Computed values

[HSEsol] hexagonal titanium nitride [P6₃/mmc, No. 194], hexagonal wurtzite as starting point: calculated energy gap = 0.00 eV; vs expt.: TiN (rock-salt (B1), Fm-3m): band gap = 0 eV (a metal, no gap)
[HSE06+D3(BJ)] 2H-WS2 [P63/mmc], +1% uniaxial strain along [1-100]: calculated energy gap = 1.55 eV; vs expt.: unstrained WS2 (2H, P63/mmc): band gap = 1.35 eV (bulk)
[hybrid DFT (HSE06)] orthorhombic CdMgSeS [Pmm2, No. 25]: lattice constant a = 3.865 Å, unit-cell edge length b = 5.450 Å, unit cell dimension c = 7.749 Å, mass density = 5.040 g/cm3, average distance from each atom to its closest neighbor = 2.691 Å, shortest bond length from Se to its first coordination sphere = 2.672 Å
[MACE-MPA-0 (machine-learned potential)] TaNiSi [F-43m], at 20 GPa: lowest zone-centre optic mode frequency (negative when imaginary) = 241.9 cm⁻¹
[HSE06+D3] CaClI [C2/m], -1.5% uniaxial strain along [001]: calculated energy gap = 5.38 eV
[DFT-LDA] trigonal In₄SnTe₇ [P3̄m1, No. 164] (remark: without LO-TO splitting): top zone-centre optical mode = 151 cm⁻¹
[MACE-MPA-0 (machine-learned potential)] ZrGeO4 [I41md], on the lattice of ZrPbO4: lowest zone-centre optic mode frequency (negative when imaginary) = -250.1 cm⁻¹
[hybrid DFT (HSE06)] PdPtGe2 [Pmn21]: formation energy = -0.59 eV atom⁻¹
[DFT (r2SCAN)] monoclinic GaKBr₃ [C2/m, No. 12]: mean distance between the potassium site and the 9 closest atoms = 3.628 Å
[SCAN+rVV10] rhombohedral SnCdPb₂Se₄ [R3m, No. 160]: formation energy = -0.51 eV atom⁻¹
[r2SCANh] rhombohedral MgLiP [R3̄m, No. 166]: calculated energy gap = 2.34 eV; vs expt.: MgLiP (cubic MgAgAs type (C1b, half-Heusler), F-43m): band gap = 2.3 eV (powder, 300 K, UV-Vis diffuse reflectance)
[r2SCAN+D3(BJ)-ATM] tetragonal BiBa₂Rb₂Sb [P4̄m2, No. 115], lattice parameters set to K₂Ba₂BiSb values: calculated smallest direct gap = 1.267 eV
[PET-OMat-S (machine-learned potential)] hexagonal VNbCN [P6̄m2, No. 187]: formation energy = -0.58 eV atom⁻¹
[DFT (PBEsol)] rhombohedral AuSr₂O₂F [R3̄m, No. 166]: calculated energy gap = 2.60 eV
[CHGNet 0.3.0+D3(BJ) (machine-learned potential)] SC16 gallium arsenide, (111) in-plane biaxial strain of +1.5%: lowest zone-centre optic mode frequency (negative when imaginary) = 42.73 cm⁻¹
[r2SCANh] rhombohedral Sn₂Ge₃SiN₈ [R3m, No. 160], [0001] axis strained uniaxially by -1.5%: calculated smallest direct gap = 2.876 eV
[DFT (r2SCAN)] orthorhombic GaHf₃N₂ [Immm, No. 71]: formation energy = -1.11 eV atom⁻¹
[DFT (PBEsol)] orthorhombic AlCsH₂ [Cmcm, No. 63]: lowest zone-centre optic mode frequency (negative when imaginary) = 52.94 cm⁻¹
[AM05] antiperovskite PbSr₃O, (110) in-plane biaxial strain of -2%: calculated energy gap = 0.00 eV
[DFT (PBEsol)] TiVC [P4/nmm]: formation energy = -0.60 eV atom⁻¹
[PET-OMAD-S (machine-learned potential)] monoclinic Cd₂Mg₂Se₃Te [Cm, No. 8]: average volume per atom = 22.7 Å³/atom
[hybrid DFT (HSE06)] W [Pm-3n], +1.5% biaxial strain in the (001) plane: near-Fermi-level density of states (DOS, window half-width ≈ 0.2 eV) = 0.261 states/eV per atom, E(ε) − E(0) = 15.67 meV/atom, average in-plane stress (tensile positive) = 10.18 GPa
[DFT (r2SCAN)] NaZnIrH6 [F-43m]: reciprocal of the direction-averaged inverse hole effective mass = 0.779 m_0
[PET-OMat-S (machine-learned potential)] rhombohedral Zn₃C [R3̄m, No. 166]: formation energy = 0.75 eV atom⁻¹
[DFT (PBEsol)] monoclinic GaSc₅N₆ [P2/m, No. 10]: Hill-averaged shear modulus G_H = 143.1 GPa, Hill-averaged Young's modulus = 350.5 GPa, ν_VRH = 0.225, aggregate compressional wave velocity V_P = 9.170 km/s, transverse elastic wave velocity in the polycrystal = 5.466 km/s
[DFT-LDA] cubic SnAgLi₂ [F4̄3m, No. 216]: formation energy = -0.43 eV atom⁻¹
[AM05] chalcopyrite CuInS2 [I-42d]: average volume per atom = 21.2 Å³/atom; vs expt.: volume = 21.22 Å³/atom (diffraction)
[DFT (PBEsol)] trigonal MoAl₂Sr₃O₉ [P3̄m1, No. 164]: average volume per atom = 11.2 Å³/atom
[DFT (PBEsol)] monoclinic TaNO [C2/m, No. 12], (001) in-plane biaxial strain of -1.6%: E(ε) − E(0) = 10.53 meV/atom, average in-plane stress (tensile positive) = -7.896 GPa
[r2SCAN+SOC] tetragonal CoKO₂ [P4/nmm, No. 129] (remark: not the ground state): maximum atom-resolved spin moment = 2.945 μB, maximum on-site orbital magnetic moment (absolute value) = 0.075 μB
[SevenNet-0 (machine-learned potential)] tetragonal GaCd₂AuTe₄ [I4̄2m, No. 121]: average volume per atom = 33.8 Å³/atom
[hybrid DFT (HSE06)] hexagonal CuNi [P6̄m2, No. 187]: calculated energy gap = 0.00 eV